When C49 ZrSi2 (001) (5.5 Å thick layer) is calculated with PBE+rVV10L (remark: doubtful: it includes the strain energy of another functional's geometry), the surface energy γ is 1.85 J m⁻².
We ran r²SCAN+D3(BJ) on a sheet of ordered Zr0.5Ti0.5PCl (Pm, no. 6) (N = 2 layers) and found that its theoretical smallest direct gap is 1.401 eV.
We ran GGA-PBEsol on the (100) surface of theta-Al2Cu (I4/mcm) (9.1 Å film) and found that its work function is 4.18 eV.
We ran GGA-PBEsol on a (100) film of TiNbO4 (about 10 Å thick ({110} on the underlying tetragonal axes)) and found that its lattice constant a is 2.956 Å, its lattice parameter b is 6.755 Å, its mean nearest-neighbour (NN) spacing is 1.917 Å and its vertical distance between the top and bottom atoms is 9.118 Å.
When a neutral H interstitial defect in rhombohedral As (32-atom supercell, referenced to the pure elements) is calculated with MACE-MPA-0+D3(BJ) (machine-learned potential) (remark: doubtful: it relaxed to a cell whose proportions differ from the given one's by over 8%), the formation energy is 0.86 eV.
When a sheet of HfSe2 is calculated with HSE, the ionization potential is 6.09 eV.
We ran GGA-PBE on the (10-10) surface of TiAlC2 (R-3m) (5.3 Å film) and found that its mean nearest-neighbour (NN) spacing is 1.919 Å, its film thickness t from the outermost nuclear positions is 4.813 Å and its separation of the closest pair of atoms is 1.408 Å.
We ran PET-OMat-S (machine-learned potential) on RbAgHfTe3 (P21/m) and found that its volume per atom is 33.6 Å³/atom. In the lab, it shows a volume of 31.51 Å³/atom (diffraction).
When Sr incorporated on the K sublattice (6-fold site) in K3GaO3 (C2/m, no. 12) (1 of 12 replaced) is calculated with GGA-PBEsol, the energy of substitution is -0.23 eV.
We ran PBE+D3(BJ) on Hg3SSeTe (P3m1, no. 156) and found that its theoretical Eg is 0.00 eV.
We ran r²SCAN on a neutral Ar interstitial defect in lautite (CuAsS) (24-atom simulation cell) and found that its density of states within about 0.4 eV of the Fermi energy is 0.113 states/eV per atom.
We ran GGA-PBEsol on In (10-10) (P63/mmc, no. 194) (14.5 Å thick layer) and found that its mean nearest-neighbour (NN) spacing is 3.199 Å, its film thickness t from the outermost nuclear positions is 12.06 Å and its separation of the closest pair of atoms is 3.183 Å.
When Sc3InAlN5 (Imm2) is calculated with revTPSS (remark: doubtful: it includes the strain energy of another functional's geometry), the E_form is -1.33 eV per atom.
When hcp Ag (0001) (4.8 Å thick layer) is calculated with GGA-PBE, the density of states within about 0.2 eV of the Fermi energy is 0.305 states/eV per atom.
We ran SevenNet-0 (machine-learned potential) on B33 ZrNi and found that its volume per atom is 16.8 Å³/atom. Measurements on it find a volume of 16.65 Å³/atom (diffraction).
When PbCdSeTe (11-20) (R3m, no. 160) (4.4 Å thick layer) is calculated with DFT-LDA, the electron affinity (EA) is 3.49 eV.